NiWO4 (P2/c) by r2SCAN meta-GGA => density ρ 7.968 g/cm3, average nearest-neighbor distance 1.883 Å, lattice constant a 4.586 Å, b-axis length 5.663 Å, cell parameter along the c axis 4.920 Å, lattice angle β of the conventional cell 90.06 deg; vs measured: a = 4.599, b = 5.664 Å (monoclinic wolframite, 300 K, powder XRD, on the paper's own axes)
Pt3AgNi4 (P2/m, no. 10) by DFT (PBEsol) => density ρ 14.70 g/cm3, average nearest-neighbor distance 2.547 Å, lattice constant a 5.313 Å, b-axis length 2.691 Å, cell parameter along the c axis 7.330 Å, lattice angle β of the conventional cell 90.03 deg
Ta2Ir5RuGe4 (I4/mmm) by r2SCAN meta-GGA => density ρ 16.23 g/cm3, average nearest-neighbor distance 2.629 Å, lattice constant a 4.111 Å, cell parameter along the c axis 20.76 Å, mean distance d_avg of the 13 nearest atoms from the Ge site 2.753 Å
C3Si7 (Cm, no. 8) by r2SCAN meta-GGA => density ρ 2.844 g/cm3, average nearest-neighbor distance 1.993 Å, lattice constant a 11.43 Å, b-axis length 3.299 Å, cell parameter along the c axis 8.316 Å, lattice angle β of the conventional cell 119.9 deg